Computed values

crystal & space group & case & observed & theory & remark & result \\
\hline
Ti$_{2}$PdGe$_{2}$ & P4/mbm & - & - & BEEF-vdW & - & atomic volume 16 Å^3/atom \\
CaPdGa$_{11}$ & P$\bar{1}$ & neutral Va$_{Ga}$ (7-fold site), 26-site supercell, all Δμ = 0 relative to the elemental phases & - & WC & doubtful: it includes the strain energy of another functional's geometry & formation enthalpy 0.1 eV \\
Mg$_{3}$WN$_{3}$ & Cmcm & - & - & vdW-DF-cx & doubtful: it includes the strain energy of another functional's geometry & E$_{f}$ -0.9 eV/atom \\
D019 Ni$_{3}$In & - & - & - & TPSS & - & magnetic moment 0.1 Bohr magnetons per atom \\
Ti2Mn2Co2GaAl & P-4m2 & neutral Al-on-Co antisite, 32-atom cell & - & DFT-r2SCAN & doubtful & mean density of states in a window of roughly ±0.4 eV centred on E$_{F}$ 0.767 states/eV per atom; spin polarization around the Fermi energy -33.19 %; M$_{tot}$ per cell 30.3 Bohr magnetons; largest on-site spin moment 3.520 Bohr magnetons \\
CeRhIn$_{5}$ & P4/mmm & - & ordered moment = 0.75 μB (for Ce) & DFT-r2SCAN & - & mean density of states in a window of roughly ±0.4 eV centred on E$_{F}$ 0.547 states/eV per atom; spin polarization around the Fermi energy 32.08 %; largest on-site spin moment 0.906 Bohr magnetons \\
CoCu$_{6}$ & R$\bar{3}$m & - & - & DFT-r2SCAN & - & atomic volume 11 Å^3/atom \\
scheelite-type CaMoO4 & I41/a & - & C33 = 126.5 GPa (single crystal), C44 = 36.9 GPa (tetragonal 4/m, single crystal), Poisson's ratio = 0.29, longitudinal speed of sound = 5.601 km/s (tetragonal, single crystal, 298 K, Hill average of single-crystal constants, adiabatic, ultrasonic pulse), transverse speed of sound = 3.066 km/s (tetragonal, single crystal, 298 K, Hill average of single-crystal constants, adiabatic, ultrasonic pulse), Debye temperature = 432.8 K (298 K, from elastic constants, Hill average from single-crystal elastic constants, ultrasonic pulse) & DFT-r2SCAN & - & elastic constant C$_{33}$ 133.9 GPa; elastic constant C$_{44}$ 37.70 GPa; Poisson's ratio (Voigt–Reuss–Hill average) 0.292; polycrystalline P-wave velocity 5.742 km/s; polycrystalline transverse sound velocity 3.111 km/s; θ$_{D}$ from the mean sound velocity 439.4 K \\
Ruddlesden–Popper Sr3Ti2O7 & I4/mmm & Hf substituting for Sr (9-fold site), 16.7% Hf & undoped Sr3Ti2O7 (I4/mmm): band gap = 3.44 eV (powder, 295 K, diffuse reflectance) & DD-r2SCANH & doubtful: the moment doesn't fit the electron count, so bands are partly filled on this k-mesh & calculated widest band gap in the vicinity of the Fermi level 3.307 eV; calculated HOMO-LUMO gap 0.000 eV; M$_{tot}$ per cell 1.5 Bohr magnetons; largest on-site spin moment 0.710 Bohr magnetons \\
MnCo$_{3}$Al$_{4}$ & P4/mmm & (110) facet, t$_{film}$ = 6.0 Å & - & DFT-PBEsol & - & electron work function 4.9 eV \\
Pd2TeSe6 & P-31m & (11-20) surface, 13.4 Å film & - & DFT-r2SCAN & - & CBM depth below vacuum 5.0 eV \\
Ni3Fe4Cu & Cmmm & - & - & DFT-r2SCAN & - & magnetic moment 1.7 Bohr magnetons per atom \\
ordered WS$_{1.5}$Te$_{0.5}$ & C2/m & nanosheet, 1-layer & - & r2SCAN-L & - & orientationally averaged effective hole mass (harmonic average) 2.785 m_e \\
Cu2MnGaSe4 & I-42m & - & - & DFT-PBEsol & - & mean density of states in a window of roughly ±0.4 eV centred on E$_{F}$ 0.338 states/eV per atom; spin polarization around the Fermi energy 69.74 %; largest on-site spin moment 3.834 Bohr magnetons \\
Nb$_{2}$RuAl$_{3}$ & P6$_{3}$/mmc & - & - & DFT-HSE06 & - & E$_{f}$ -0.6 eV/atom \\
Hf2Cr3Al & R-3m & neutral Al vacancy, 24-atom cell, from the pure elements & - & SCAN & doubtful: it includes the strain energy of another functional's geometry & formation enthalpy 3.9 eV \\
Hf$_{2}$GaC & R3m & Si$_{Ga}$, 1 out of 7 & - & DFT-PBEsol & - & mean density of states in a window of roughly ±0.4 eV centred on E$_{F}$ 0.339 states/eV per atom \\
BaMgBiH & P3m1 & - & - & PET-OMAD-S (machine-learned potential) & - & atomic volume 26 Å^3/atom \\
BaSrScTiO6 & F-43m & - & - & OFR2 & - & atomic volume 13 Å^3/atom \\
Ba$_{6}$Au$_{3}$SbAs$_{2}$ & Immm & - & - & DFT-HSE06 & - & average distance between As and its 8 nearest neighbours 3.465 angstrom \\
SrRh$_{6}$As$_{4}$ & P$\bar{6}$m2 & Si$_{As}$ (9-fold site), 1 out of 12 & - & DFT-PBEsol & - & mean density of states in a window of roughly ±0.4 eV centred on E$_{F}$ 0.461 states/eV per atom \\
Ba$_{3}$Ge$_{2}$Si$_{2}$ & Immm & As$_{Si}$, 1 out of 10 & - & optB88-vdW & doubtful: it includes the strain energy of another functional's geometry & ΔE$_{sub}$ -0.7 eV \\
Mn$_{3}$Ga$_{4}$ & R$\bar{3}$m & (0001) facet, t$_{film}$ = 13.0 Å & - & DFT-PBEsol & - & electron work function 4.6 eV \\
Ca$_{2}$LaGa$_{6}$ & P6/mmm & (10$\bar{1}$0) facet, t$_{film}$ = 12.7 Å & - & DFT-PBEsol & - & mean density of states in a window of roughly ±0.2 eV centred on E$_{F}$ 0.809 states/eV per atom \\
Co4NiAl5 & P4/mmm & (101) surface, 11.0 Å film & - & DFT-PBEsol & - & specific surface energy 2.9 J/m² \\
MgZn4Cd3S2Se2Te4 & P1 & - & - & vdW-DF2 & - & calculated band gap 0.9 eV \\
In$_{2}$AlP$_{3}$ & C222 & neutral P$_{i}$, 24-site supercell, all Δμ = 0 relative to the elemental phases & - & DFT-PBEsol & - & formation enthalpy 2.9 eV \\
CuGeAsS & R3m & (11$\bar{2}$0) facet, t$_{film}$ = 7.6 Å & - & HSE12s & - & VBM depth below vacuum 5.7 eV \\
ScRu$_{2}$Bi & Fm$\bar{3}$m & - & - & DFT-r2SCAN & - & lattice parameter a 6.466 angstrom; D$_{calc}$ 11.21 g/cc; mean NN distance 2.800 angstrom; shortest interatomic distance 2.800 angstrom \\
Y2Al3Si2 & C2/m & (100) surface, 5.0 Å film & - & DFT-r2SCAN & - & mean NN distance 2.658 angstrom; slab thickness d between the centres of the outermost atoms 3.439 angstrom; shortest interatomic distance 2.416 angstrom \\
ScZrInGa & P4mm & - & - & PET-MAD-S 1.6 (machine-learned potential) & - & E$_{f}$ -0.6 eV/atom \\
Zn$_{3}$Al$_{2}$Si$_{3}$N$_{8}$ & Pm & - & - & DFT-HSE06 & - & mean density of states in a window of roughly ±0.4 eV centred on E$_{F}$ 0.060 states/eV per atom \\